hybrid DFT (HSE06) gives Ba2YTaO6 (space group I4/m) a computed minimum vertical gap between the valence and conduction bands of 5.08 eV. When Ba2YTaO6 (Fm-3m) is measured, the band gap is 4.6 eV (powder, diffuse reflectance).
hybrid DFT (HSE06) gives Ba₂(O₂)F₂ (space group C2/m) a computed minimum vertical gap between the valence and conduction bands of 5.06 eV.
hybrid DFT (HSE06) gives MgBe₂Se₃ (space group Cc) a computed minimum vertical gap between the valence and conduction bands of 3.86 eV and a computed band gap with SOC of 3.43 eV.
r2SCANh predicts that CaMgTe2 (space group R-3m) has a computed minimum vertical gap between the valence and conduction bands of 3.58 eV, a ρ of 4.54 g/cm³ and an energy relative to competing phases of 53 meV per atom.
hybrid DFT (HSE06) predicts that Rb2KSbF6 (space group Fm-3m) has a computed minimum vertical gap between the valence and conduction bands of 5.24 eV.
hybrid DFT (HSE06) predicts that CaSb₄Te₇ (space group P3̄m1) has a computed minimum vertical gap between the valence and conduction bands of 0.76 eV.
hybrid DFT (HSE06) gives In3AsP2 (space group Cc) a computed minimum vertical gap between the valence and conduction bands of 1.07 eV.
hybrid DFT (HSE06) predicts that NaSrAs (space group P6̄2m) has a computed minimum vertical gap between the valence and conduction bands of 1.55 eV.